DFT results

In experiments on Bi2O2Se (I4/mmm), the electron mass is 0.37 m_e (along c). LAK gives tetragonal bismuth oxyselenide (Bi2O2Se) [I4/mmm, #139] an electron band mass of 0.20 mₑ. SOGGA11 gives cubic VCu3 [Fm-3m, #225] a V/N of 13.2 A^3/atom. GGA-PBEsol predicts that BaCaCu4O6 [P21/m] (remark: without LO-TO splitting) has a maximum zone-center phonon frequency (no LO-TO splitting) of 679 cm-1. v2-sregTM gives trigonal Ti2CoPd2Si4 [P-3m1, #164] a mean density of states in a window of roughly ±0.2 eV centred on EF of 0.595 states/eV per atom.